Computed values

[rVV10] Sn3Si3C4Ge2 in P3m1, at 1 GPa: volume = 17.3 Å³ per atom
[rVV10] C6H10N22O4 in P-1, triclinic, at 1.5 GPa (remark: without LO-TO splitting): top optical phonon = 3443 cm⁻¹ [observed: C6H10N22O4 (P-1) at ambient pressure: highest zone-centre phonon = 3417 cm⁻¹ (infrared)]
[r²SCAN] Co2PdSiO4 in Fmm2, orthorhombic, +3% biaxial strain in the (001) plane, other dimensions held: mean distance to the nearest neighbour = 1.820 Å, shortest distance from O to its first shell of neighbours = 1.644 Å, longest distance from O to its first shell of neighbours = 1.658 Å
[r²SCAN] SrZnTi2N4 in P4mm, tetragonal: energy of formation = -1.16 eV per atom
[HSE06] CsHgGaF6 in P312, trigonal, +4.5% shear strain between [11-20] and [1-100]: mean distance to the nearest neighbour = 2.074 Å, shortest distance from Cs to its first shell of neighbours = 2.983 Å, longest distance from Cs to its first shell of neighbours = 3.063 Å
[LC-ωPBE] NbAs2 in C2/m, monoclinic, -1% biaxial strain in the (100) plane (remark: doubtful): calculated smallest direct gap = 2.668 eV
[SevenNet-0 (machine-learned potential)] AlTi2NbN4 in R3m, rhombohedral (remark: without LO-TO splitting): top optical phonon = 751 cm⁻¹
[GFN1-xTB (tight binding)] fcc Ir: bulk modulus = 211 GPa [observed: bulk modulus = 355 GPa (fcc, 300 K)]
[MACE-MPA-0 (machine-learned potential)] HfPdRuGa in F-43m, cubic: energy of formation = -0.65 eV per atom
[PBEsol] CdSbTe2Cl in C2/m: hole mass (harmonic mean over directions) = 0.558 m_e, shear modulus (Hill average) = 12.68 GPa, Young's modulus (Hill average) = 33.05 GPa, Poisson's ratio (Hill average) = 0.303, longitudinal speed of sound in a polycrystal = 2.791 km/s
[DD-r2SCANH] beta-InSe: calculated band gap = 1.56 eV [observed: band gap = 1.34 eV (as the energy of the lowest free exciton, at 17 K, by optical absorption, on a single crystal)]
[PET-MAD-S 1.6 (machine-learned potential)] Y2Pt in Pnma: volume = 24.9 Å³ per atom
[MACE-MPA-0 (machine-learned potential)] Co3Au3In2 in Pm, monoclinic: bulk modulus = 100 GPa
[RPA@r2SCAN] Ti2AlRuN4 in P-6m2, hexagonal: energy of formation = -0.72 eV per atom
[r²SCAN] Sc8Cd3Ag in C2/m, monoclinic: volume = 22.8 Å³ per atom
[LDA] In9SnBi2 in P4/mmm, tetragonal, +1% biaxial strain in the (001) plane: calculated band gap = 0.00 eV
[r²SCAN] Al2CuAgO4 in P-6m2, hexagonal: bulk modulus = 182 GPa
[HSE06] Li6PO5Br in F-43m, +1% biaxial strain in the (001) plane: density = 2.692 g/cm³, mean distance to the nearest neighbour = 1.858 Å, shortest distance from Li to its first shell of neighbours = 1.926 Å, longest distance from Li to its first shell of neighbours = 1.974 Å, strain normal to the (001) plane = -0.740 %
[r2SCAN+D3(BJ)] AuGaP2Se6 in P-31c, trigonal: volume = 23.3 Å³ per atom
[r2SCAN+D3(BJ)] Se3S in C2, monoclinic, C2 order with 50% unlike pairs: energy of formation = 0.02 eV per atom
[PBEsol] Ti3MoCo2 in P-3m1, trigonal: density of states within about 0.2 eV of the Fermi level = 0.558 states/eV per atom
[DD-r2SCANH] CdS in P42/mnm: calculated smallest direct gap = 2.678 eV [observed: CdS (P63mc): band gap = 2.4 eV (295 K)]
[HSE06] ordered AlSb0.8As0.2 in R-3m, rhombohedral: calculated band gap = 0.00 eV
[HSE06+D3] C2H6Hg in P2_1/c, monoclinic: mean electron mass = 0.97 electron masses